Q: What does DFT (PBE) give for SrOsH8 (Ccce)?
A: The atomic volume is 10 Å³/atom.

Task: estimate the DFT (PBE) result for ZrV2 (P63/mmc, No. 194).
Answer: atomic volume 17 Å³/atom
Experimentally, ZrV2 (Fd-3m) has a volume of 17.15 Å³/atom (diffraction).

Q: What does r2SCAN meta-GGA give for BaCaFeN2 (C2/m)?
A: The atomic volume is 20 Å³/atom.

Q: What does PBE+U give for CsCr2F6 (C2, No. 5)?
A: The atomic volume is 20 Å³/atom.

Task: estimate the r2SCAN+rVV10 result for Ag2PdI6 (P-31m, No. 162).
Answer: atomic volume 31 Å³/atom

Task: estimate the HSE06 hybrid DFT result for Ba3Tm2S6 (Cmcm, No. 63).
Answer: atomic volume 28 Å³/atom

Task: estimate the r2SCAN+D4 result for (CH3N2S)(SCN) (P1, No. 1).
Answer: atomic volume 14 Å³/atom

Q: What does r2SCAN+rVV10 give for beta-ZnP2 (P21/c)?
A: The atomic volume is 19 Å³/atom.
In the lab, ZnP2 (P43212) shows a volume of 19.82 Å³/atom (diffraction).

Task: estimate the r2SCAN+U result for BaCo2O4 (Pmmn, No. 59).
Answer: atomic volume 12 Å³/atom

Q: What does HSE06 hybrid DFT give for La4N2Te3 (Pnnm, No. 58)?
A: The atomic volume is 30 Å³/atom.

Task: estimate the r2SCAN+D4 result for H6P2O5Cl2 (P1, No. 1).
Answer: atomic volume 14 Å³/atom

Task: estimate the r2SCAN+U result for K2CoO3 (Cmce, No. 64).
Answer: atomic volume 17 Å³/atom

Q: What does r2SCAN meta-GGA give for BaLaCu2O5 (P4/mmm)?
A: The atomic volume is 14 Å³/atom.

Q: What does r2SCAN meta-GGA give for Nb2MoPt (Ama2, No. 40)?
A: The atomic volume is 17 Å³/atom.

Q: What does r2SCAN meta-GGA give for ThNi2 (I41/amd, No. 141)?
A: The atomic volume is 18 Å³/atom.
In the lab, ThNi2 (P6/mmm) shows a volume of 17.34 Å³/atom (diffraction).

Q: What does r2SCAN+rVV10 give for Sr3Ir2O9 (R-3m, No. 166)?
A: The atomic volume is 12 Å³/atom.